First-principles data

Within r2SCAN, LaYCo4Cu4As4 in Pm, #6 (remark: doubtful: it includes the strain energy of another functional's geometry) is found to have a formation enthalpy of -0.4 eV atom⁻¹.
InGaSbAs in R3m, #160 was studied in PBEsol (remark: doubtful), where its formation enthalpy equals -0.1 eV atom⁻¹.
Within PBEsol, cubic GeTe in Fm-3m is found to have a formation enthalpy of -0.1 eV atom⁻¹. Experimentally, GeTe (R3m) has a formation enthalpy of -0.2565 eV/atom (powder, 298 K).
NbBPb2 in R3m, #160 was studied in PBEsol, where its formation enthalpy equals 0.3 eV atom⁻¹.
Within PBE, IrAl3 in C2/m is found to have a formation enthalpy of -0.5 eV atom⁻¹.
intermetallic TaVW2 in Pmmm, #47 was studied in PBEsol, where its formation enthalpy equals -0.1 eV atom⁻¹.
Within r2SCAN+rVV10, Pb2ZnF6 in I4/mmm is found to have a formation enthalpy of -2.6 eV atom⁻¹.
Within SevenNet-0 (machine-learned potential), MnZn4S5 (manganese zinc sulfide) in P6_3mc, #186 is found to have a formation enthalpy of -0.8 eV atom⁻¹.
HfSi4C5 in P3m1, #156 was studied in PET-OMat-S (machine-learned potential), where its formation enthalpy equals -0.1 eV atom⁻¹.
Within SCAN, TaTiSi2 (tantalum titanium silicide) in P2_1/m, #11 (remark: doubtful: it includes the strain energy of another functional's geometry) is found to have a formation enthalpy of -0.6 eV atom⁻¹.
Cs2TiBr3I3 in R3m, #160 was studied in WC (remark: doubtful: it includes the strain energy of another functional's geometry), where its formation enthalpy equals -1.5 eV atom⁻¹.
Within MACE-MPA-0 (machine-learned potential), ordered CdSe0.5Te0.5 in P-6m2, #187 is found to have a formation enthalpy of -0.4 eV atom⁻¹.
Within PET-OMAD-S (machine-learned potential), intermetallic Zr2Rh4AlPb in R-3m, #166 is found to have a formation enthalpy of -0.8 eV atom⁻¹.
intermetallic RuPtAgAl in F-43m, #216 was studied in PET-OMat-S (machine-learned potential), where its formation enthalpy equals -0.2 eV atom⁻¹.
Within MS2, CdHgSTe in Pmm2, #25 (remark: doubtful: it includes the strain energy of another functional's geometry) is found to have a formation enthalpy of -0.3 eV atom⁻¹.
Within PBE, VO2 (vanadium dioxide) in I4/m, #87 is found to have a formation enthalpy of -2.5 eV atom⁻¹. When VO2 (P21/c) is measured, the formation enthalpy is -713 kJ/mol (298 K).